DFT results

crystal	symmetry	case	method	computed band gap [eV]	experiment
boron monoselenide (BSe)	R-3m, rhombohedral	-	HSE06	2.68	-
VBiO5	C2/c, monoclinic	-0.75% (001) biaxial strain	r2SCAN50+SOC	5.21	-
palladium (Pd)	-	+1.5% equibiaxial strain in (111), other strain components zero	HISS	0.00	unstrained Pd (Fm-3m): band gap 0 eV (a metal, no gap)
BaCdIn3	I-4m2	+2% uniaxial strain along [100]	SG4	0.00	-
GeGaAsSe	P3m1, trigonal	-	HSE06+D3(BJ)	1.17	-
AgCuIn	I4mm, tetragonal	-	HSE06	0.00	-
Ti5MoCo4	P4/mmm, tetragonal	-	HSE06	0.00	-
h-BN	P63/mmc	-	HSE06	5.50	band gap 6.1 eV (h-BN)
CdZn3O4	P-43m, cubic	-	HSE06	1.91	CdZn3O4 (alloy, P63mc): band gap 2.46 eV (film, near-band-edge luminescence)
Cs2AuBr	R-3m, rhombohedral	-	PBEsol	2.89	-
MoZrSnSe6	R3, rhombohedral	-	HSE06	0.21	-
Al4P2AsSb	R3m, rhombohedral	+3% (0001) biaxial strain	r2SCAN50	3.27	-
Cd4Hg2STe5	P3m1, trigonal	-2% (0001) biaxial strain	M08-HX	2.40	-
tetradymite (Bi2Te2S)	-	+2.4% [11-20]/[0001] shear strain	HSE06	0.74	unstrained Bi2Te2S (R-3m): band gap 0.22 eV (polycrystal, from the Seebeck coefficient against temperature)
Cu2ZnSiSTe3	Cm	-	LAK	0.77	-
MgAl2O4	Cmcm	-	HSE06	7.13	-